Calculated properties

1. IrAg7 (No. 225): HSE density of states N(E) averaged over approximately EF ± 0.2 eV 0.301 states/eV per atom, GH 34.99 GPa, aggregate Young's modulus Y (VRH) 95.17 GPa, elastic constant C11 137.9 GPa, elastic constant C12 100.8 GPa, elastic constant C44 53.48 GPa
2. Hf2Zr2S3Se5 (No. 156), ε_biax = -1.5% in the (0001) plane: r2SCAN+D3(BJ) strain energy 5.413 meV per atom, mean biaxial stress (tension positive) -2.443 GPa
3. Ta2Se (No. 129): HSE06+D3(BJ) E_f -0.6 eV atom⁻¹
4. TaN (P-62m), at 4 GPa: vdW-DF3-opt2 density of states N(E) averaged over approximately EF ± 0.2 eV 0.097 states/eV per atom
5. Hf2InO (R3m): r2SCAN+rVV10 E_f -1.4 eV atom⁻¹
6. SrGe2Te3 (No. 164): HSE computed Eg 1.6 eV
7. BaZnO2 (P3121), -1% uniaxial strain along [1-100]: HSE lattice parameter along the a axis 5.849 Å, lattice parameter c 6.748 Å, crystal density 5.809 g/cc, mean distance to the closest neighbouring atom 2.105 Å, shortest Zn–neighbor distance in the first coordination shell 1.926 Å, d_max from Zn to its first coordination shell 2.032 Å; vs experimental value: unstrained BaZnO2 (P3121): a = 5.927, c = 6.707 Å (diffraction)
8. SiGe3 (R3m), +3% biaxial strain in the (0001) plane: Tersoff (force field) (remark: without LO-TO splitting) maximum zone-center phonon frequency (no LO-TO splitting) 420 cm^-1
9. SnPb3STe3 (Pmm2): HSE electron effective mass m* 0.25 mₑ
10. CdZnAl4O8 (No. 216): r²SCAN electron effective mass m* 0.35 mₑ
11. ZnAl2B6 (P6/mmm): HSE E_f 0.0 eV atom⁻¹
12. C49 zirconium disilicide, ε_biax = -1% in the (001) plane: PET-OMat-S (machine-learned potential) (remark: without LO-TO splitting) maximum zone-center phonon frequency (no LO-TO splitting) 425 cm^-1
13. L10 IrMn (P4/mmm): HSE mean atomic volume 14 Å³ per atom; vs experimental value: volume 13.53 Å³/atom (diffraction)
14. BaCdGa (No. 194), fixed BaCdSn cell: HSE lowest optical-branch frequency at the BZ center (negative for an imaginary mode) 45.40 cm^-1
15. tricopper arsenide (Cu3As) (No. 221): r2SCAN+SOC E_f 0.5 eV atom⁻¹; vs experimental value: Cu3As (phase not stated): formation enthalpy -2.8 kcal/mol, or -0.0304 eV/atom (298 K)
16. AgIn2NiSb2 (F222): BEEF-vdW density of states N(E) averaged over approximately EF ± 0.4 eV 0.509 states/eV per atom
17. MgCdSe2 (No. 59): LDA E_f -0.9 eV atom⁻¹
18. Ca2SnSe3 (Immm): GGA-PBEsol (remark: doubtful) static k value 39
19. L12 PtNi3 (Pm-3m), -1% biaxial strain in the (110) plane: r²SCAN (remark: without LO-TO splitting) maximum zone-center phonon frequency (no LO-TO splitting) 274 cm^-1
20. SrZnSi (No. 194): r²SCAN E_f -0.5 eV atom⁻¹
21. Pt3Rh (No. 221), under 2 GPa pressure: HSE lowest optical-branch frequency at the BZ center (negative for an imaginary mode) 135.9 cm^-1
22. Ag2ZnGeSe2S2 (No. 5): PET-OMAD-S (machine-learned potential) mean atomic volume 22 Å³ per atom
23. In3NAs2 (No. 156), (10-10)-plane biaxial strain: +2%, cell clamped out of plane: LDA computed Eg 0.0 eV
24. WSTe (No. 160), under 3 GPa pressure: r2SCAN+D3(BJ) lattice parameter along the a axis 3.317 Å, lattice parameter c 19.16 Å, crystal density 9.372 g/cc, mean distance to the closest neighbouring atom 2.510 Å, shortest Te–neighbor distance in the first coordination shell 2.699 Å, d_max from Te to its first coordination shell 2.699 Å
25. Nb4MoWC2N4 (Cm): r2SCAN+SOC E_f -0.8 eV atom⁻¹
26. Ba2N2H (No. 15): PET-OMat-S (machine-learned potential) E_f -0.6 eV atom⁻¹
27. AlAsSiSe (P3m1): MACE-MPA-0+D3(BJ) (machine-learned potential) bulk elastic modulus 35 GPa
28. methane (CH4) (No. 217), under 2 GPa pressure: HSE06+D3 (remark: doubtful: the pseudopotential, basis or grid may have caused an error) crystal density 0.727 g/cc
29. MgWN2 (No. 186): r²SCAN crystal density 9.059 g/cc, mean distance to the closest neighbouring atom 2.026 Å, lattice parameter along the a axis 2.936 Å, lattice parameter c 11.60 Å, average Mg-site bond length (first coordination sphere) 1.949 Å
30. Ba2Au4ZnGaIn2 (No. 21), (001)-plane biaxial strain: +2%, cell clamped out of plane: r2SCAN+SOC density of states N(E) averaged over approximately EF ± 0.2 eV 0.532 states/eV per atom, strain energy 8.030 meV per atom, mean biaxial stress (tension positive) 2.446 GPa
31. WC-type molybdenum monocarbide, ε_biax = -2% in the (0001) plane: HSE computed Eg 0.0 eV; vs experimental value: unstrained MoC (NaCl type, Fm-3m): band gap 0 eV (a metal, no gap)
32. RuPb2 (No. 140): HSE bulk elastic modulus 104 GPa